compound	symmetry	case	measured	theory	result
ZrHfI4Cl2	C2	+2% biaxial strain in the (001) plane	-	r2SCAN+D3(BJ)	cell parameter a 7.430 angstrom; unit cell dimension b 12.64 angstrom; lattice constant c 6.270 angstrom; density 4.782 g/cm^3; average distance from each atom to its closest neighbor 2.707 angstrom; smallest first-neighbour distance of hafnium 2.509 angstrom
sinoite (Si2N2O)	-	+1.2% shear strain between [100] and [010]	-	r2SCAN	hole effective mass m_h* harmonically averaged over directions 2.393 m₀; total energy per atom referenced to zero strain 0.432 meV atom⁻¹; shear stress σ_s 0.955 GPa
AgPt7	Fm-3m	-	-	MACE-MPA-0 (machine-learned potential)	mean atomic volume 15.7 Å³ per atom
SrO6Br2	C2/c	-	-	PBE0	mean atomic volume 16.8 Å³ per atom
Pd5Ni5Fe2	Pmm2	Pmm2 order with 67% unlike pairs	-	r2SCAN	density 10.16 g/cm^3; average distance from each atom to its closest neighbor 2.578 angstrom; cell parameter a 3.689 angstrom; unit cell dimension b 3.708 angstrom; lattice constant c 11.20 angstrom
Ti2Al2O7	C2/c	at 6 GPa	-	HSE06+BSE	lowest direct exciton binding energy 1.526 eV; optical gap (lowest bright exciton) 3.987 eV; BSE refractive index at 589 nm 2.056
MnK3O4	I-42m	-	-	TM	electron effective mass 2.34 m₀
AlGa2P3	Cm	at 4 GPa	-	WC	mean atomic volume 19.7 Å³ per atom
Ni2Pt3Fe	P1	P1 order	-	PBEsol	formation energy from the elements -0.10 eV per atom
FeCo2Ga	Fm-3m	-0.8% biaxial strain in the (001) plane	unstrained FeCo2Ga (Fm-3m): band gap = 0 eV (metallic, no gap)	mBEEF	calculated band-gap energy 0.00 eV
In2Pt4Ti3ZrSb2	C2	-	-	r2SCAN0	calculated band-gap energy 2.02 eV
CrN2	P63/mmc	-	-	r2SCAN	calculated lowest direct band-gap energy E_dir 0.708 eV
C4HN5	P21/c	+0.8% biaxial strain in the (010) plane	-	r2SCAN+rVV10	hole effective mass m_h* harmonically averaged over directions 5.422 m₀
HfNiC2	P4/nmm	-	-	rev-vdW-DF2	formation energy from the elements -0.35 eV per atom
RuNiCo2Mo4	Pmm2	-	-	HSE06	average DOS within approximately ±0.4 eV of the Fermi level 0.712 states/eV per atom
InAuNi2	P4/mmm	+1.5% biaxial strain in the (100) plane	-	PBEsol	average DOS within approximately ±0.2 eV of the Fermi level 0.330 states/eV per atom; average Fermi velocity 3.679 10⁵ m/s; total energy per atom referenced to zero strain 4.138 meV atom⁻¹; average in-plane stress (σ_xx + σ_yy)/2 (tensile > 0) 3.169 GPa